DFT results

[DFT (r2SCAN)] CuAu-I ordered InGaAs2 (space group #115): theoretical E_g (direct) = 0.299 eV [expt.: Ga0.5In0.5As (alloy, F-43m): band gap 0.72 eV (polycrystal, 300 K, direct, n = 5e16 to 2.5e18 cm-3, photoconductivity)]
[DFT (PBE)] Sc3InN4 (space group Pm-3m) (remark: doubtful): orientationally averaged electronic relative permittivity ε_r,∞ = 11.66, polarization-averaged long-wavelength refractive index = 3.415
[DFT (PBEsol)] In3GaS4, 2D form, +0.5% biaxial strain in its plane: strain-induced change in total energy = 0.165 meV/atom, avg. in-plane σ_2D (tension > 0) = 0.427 N/m
[WC] Pt7Si4 (space group #44), +0.5% biaxial strain in the (100) plane: DOS within ~0.4 eV of E_F = 0.322 states/eV per atom
[PET-OMat-S (machine-learned potential)] SbAlPAs (space group #160): formation energy from the elements = -0.11 eV/atom
[GFN1-xTB (tight binding)] SiGe (space group Pmma), -1.2% biaxial strain in the (100) plane: strain-induced change in total energy = 3.128 meV/atom, avg. in-plane stress (+ = tension) = -1.782 GPa
[MS2] A15 V3Si (space group #223) (remark: doubtful: the average over energy may be far from the value at the Fermi level itself, and can even change the other way): DOS within ~0.2 eV of E_F = 1.486 states/eV per atom
[MACE-MPA-0 (machine-learned potential)] VTiNbO6 (space group #8), +3% biaxial strain in the (001) plane: strain-induced change in total energy = 15.13 meV/atom, avg. in-plane stress (+ = tension) = 6.714 GPa
[DFT (PBE)] In2Ag3Bi2 (space group #12): DOS within ~0.2 eV of E_F = 0.395 states/eV per atom
[PET-OMat-S (machine-learned potential)] CSiO4 (space group #109), -1.2% uniaxial strain along [110]: average volume per atom = 9.8 Å^3/atom
[MACE-MPA-0+D3(BJ) (machine-learned potential)] Mg2SnSiO6 (space group #8) (remark: without LO-TO splitting): highest optical phonon frequency at Γ = 844 cm^-1
[HSEsol] Al3PAsSb (space group #8): theoretical electronic band gap = 1.51 eV
[DFT (PBE)] CoNiSi4 (space group P4/mmm), -2.4% biaxial strain in the (001) plane: ε_zz (z normal to the (001) plane) = 3.024 %
[PBE+D3(BJ)] Mo4SSe7 (space group P3m1), +1% biaxial strain in the (0001) plane, other dimensions held: hole effective mass (harmonic mean over directions) = 1.003 m_e, strain-induced change in total energy = 2.452 meV/atom, avg. in-plane stress (+ = tension) = 2.231 GPa
[PBE+D3] In2O3 (space group #12): theoretical E_g (direct) = 1.029 eV [expt.: In2O3 (cubic bixbyite, Ia-3): band gap 2.7 eV (single crystal, photoemission)]
[DFT-LDA] CdSe, 2D form: theoretical E_g (direct) = 1.015 eV
[RPBE] PbCdSeTe (space group R3m), -1% biaxial strain in the (0001) plane: strain-induced change in total energy = 1.150 meV/atom, avg. in-plane stress (+ = tension) = -0.618 GPa
[HSE06@PBE] β-Ga2Se3 (space group Cc), -2.25% biaxial strain in the (001) plane: theoretical E_g (direct) = 2.022 eV [expt.: unstrained Ga2Se3 (β, Cc): band gap 1.98 eV (300 K, electrical)]
[DFT-LDA] Pb2SnSe3 (space group #71) (remark: without LO-TO splitting): highest optical phonon frequency at Γ = 141 cm^-1
[LDA+SOC] MoReS4, 2D form, -0.8% biaxial strain in its plane: workfunction = 4.79 eV
[DFT-LDA] NbSi7C8 (space group #156): average volume per atom = 10.6 Å^3/atom
[MS2] inverse perovskite Sc3InN, -1% biaxial strain in the (001) plane: DOS within ~0.2 eV of E_F = 0.482 states/eV per atom
[DFT (PBE)] Fe3Ni2 (space group #123): largest on-site spin moment = 2.636 μB [expt.: Fe0.6Ni0.4 (alloy, Fm-3m): ordered moment 2.44 μB (polycrystal, for Fe, 298 K, disordered, neutron scattering)]
[DFT (r2SCAN)] MoSSe, 2D form, +4.8% biaxial strain in its plane: strain-induced change in total energy = 62.54 meV/atom, avg. in-plane σ_2D (tension > 0) = 6.419 N/m
[DFT (PBE)] MgCd3Se4 (space group #38), -1.5% uniaxial strain along [100]: a = 4.291 angstrom, length of lattice vector b = 8.697 angstrom, length of lattice vector c = 12.41 angstrom, density ρ = 4.857 g/cc, mean nearest-neighbour distance = 2.640 angstrom, shortest Cd–neighbor distance in the first coordination shell = 2.667 angstrom
[hybrid DFT (HSE06)] sinoite (Si2N2O): theoretical E_g (direct) = 6.525 eV
[HSE06@PBE] hexagonal GaP, -2% biaxial strain in the (10-10) plane: theoretical electronic band gap = 1.84 eV [expt.: GaP (P63mc): band gap 2.19 eV (nanostructure, film, 10 K, photoluminescence excitation)]
[DFT (PBE)] HfWV2O8 (space group Cmmm), spins alternating (110) planes: density ρ = 7.288 g/cc, mean nearest-neighbour distance = 1.972 angstrom
[PBE+D4] GaTe, sheet, +3% biaxial strain in its plane: IP = 5.23 eV
[DFT (PBEsol)] TaWCo6 (space group P4/mmm), on the lattice of TaWRu6: magnetic moment per atom = 0.34 μB per atom
[DFT (PBEsol)] HfVO4 (space group #7) (remark: doubtful): DOS within ~0.4 eV of E_F = 0.420 states/eV per atom, degree of spin polarisation around E_F = 95.70 %
[BLYP] 9R Li (space group R-3m): average volume per atom = 19.5 Å^3/atom [expt.: volume 21.06 Å³/atom (20 K, diffraction)]